DFT results

Within DFT (r2SCAN), SnZn4S3Se2 [Imm2] is found to have a formation energy of -0.73 eV/atom. Within PET-OMat-S (machine-learned potential), Sr2LiAgIn4Si2 [Amm2, no. 38] is found to have a formation energy of -0.30 eV/atom. TaCo2Al5 [I4/mmm, no. 139] was studied in PET-OMat-S (machine-learned potential), where its formation energy equals -0.43 eV/atom. Within WC, InSH [P-6m2, no. 187] is found to have a formation energy of 0.08 eV/atom. YCoNiAs2 [P4/nmm, no. 129] was studied in DFT (PBEsol), where its formation energy equals -0.85 eV/atom. Within DFT (PBEsol), Al6Sb5As [Cm, no. 8] is found to have a formation energy of -0.15 eV/atom. KNaSr2Cl6 [R3] was studied in OFR2 (remark: doubtful: it includes the strain energy of another functional's geometry), where its formation energy equals -2.35 eV/atom. Within r2SCAN-L, Y2CuGe6 [Amm2] (remark: doubtful: it includes the strain energy of another functional's geometry) is found to have a formation energy of -0.40 eV/atom. Within GAM, Ta8GaP3 [P422, no. 89] is found to have a formation energy of -0.71 eV/atom. Within SevenNet-l3i5 (machine-learned potential), TaNb3Pt8 [Immm] is found to have a formation energy of -0.71 eV/atom. Within AM05, Ag2In2S3Te [C2, no. 5] is found to have a formation energy of -0.36 eV/atom. Within rev-vdW-DF2, Sr2VNbO6 [C2/m, no. 12] (FM) (remark: doubtful: it includes the strain energy of another functional's geometry) is found to have a formation energy of -3.01 eV/atom. Within PET-MAD-S 1.6 (machine-learned potential), PtZrSnSe6 [P-31c, no. 163] (remark: doubtful: it includes the strain energy of another functional's geometry) is found to have a formation energy of -0.75 eV/atom. Within r2SCAN+D3(BJ)-ATM, SrIn [R-3m, no. 166] (initial space group R-3m) is found to have a formation energy of -0.44 eV/atom. Within DFT (r2SCAN), Zn4SnSiO8 [P3m1, no. 156] is found to have a formation energy of -1.81 eV/atom. Ba4WSnO8 [P4/mmm, no. 123] was studied in DFT (r2SCAN), where its formation energy equals -2.65 eV/atom. Zr6NiBi2 [P-62m] was studied in DFT (PBEsol), where its formation energy equals -0.43 eV/atom. CdMnAu2 [Fm-3m, no. 225] was studied in SevenNet-l3i5 (machine-learned potential), where its formation energy equals -0.10 eV/atom. Ir5NiSi6 [C2/m] was studied in DFT (PBEsol), where its formation energy equals -0.51 eV/atom. Within MACE-MPA-0 (machine-learned potential), YCuO3 [R-3c, no. 167] is found to have a formation energy of -2.10 eV/atom. Within DFT (r2SCAN), ordered Os2Si1.5Ge1.5 [C222, no. 21] is found to have a formation energy of -0.22 eV/atom. Within DFT-LDA, CeRh3B [Pm-3m] is found to have a formation energy of -0.70 eV/atom. As measured, Pd2In3 (P-3m1) has a formation enthalpy of -285 kJ/mol (at 300 K, by direct drop calorimetry). Pd2In3 [P6_3/mmc, no. 194] was studied in PET-OMat-S (machine-learned potential), where its formation energy equals -0.37 eV/atom. Within MS2, Ba3TiO5 [P-43m, no. 215] is found to have a formation energy of -2.89 eV/atom. Within DFT (r2SCAN), Sr4Ga2C [I4_1/amd, no. 141] is found to have a formation energy of 0.01 eV/atom. Within DFT-LDA, InBi3STe5 [Cm, no. 8] (remark: doubtful: it includes the strain energy of another functional's geometry) is found to have a formation energy of -0.23 eV/atom. Within PET-OMAD-S (machine-learned potential), YAu2Zn5 [Immm, no. 71] is found to have a formation energy of -0.36 eV/atom. ordered Zr0.25Hf0.75N [Cmmm, no. 65] was studied in MACE-MPA-0 (machine-learned potential), where its formation energy equals -1.80 eV/atom. La3YIn4 [P4/mmm, no. 123] was studied in BLYP (remark: doubtful: it includes the strain energy of another functional's geometry), where its formation energy equals -0.40 eV/atom. silver aluminum telluride [Pna2_1, no. 33] was studied in DFT (r2SCAN), where its formation energy equals -0.44 eV/atom. Ti5Se3S [Cm] was studied in DFT-LDA (remark: doubtful: it includes the strain energy of another functional's geometry), where its formation energy equals -1.28 eV/atom. Within r2SCAN-L, Sr2SnMg2Se5 [I4mm, no. 107] (remark: doubtful: it includes the strain energy of another functional's geometry) is found to have a formation energy of -1.43 eV/atom.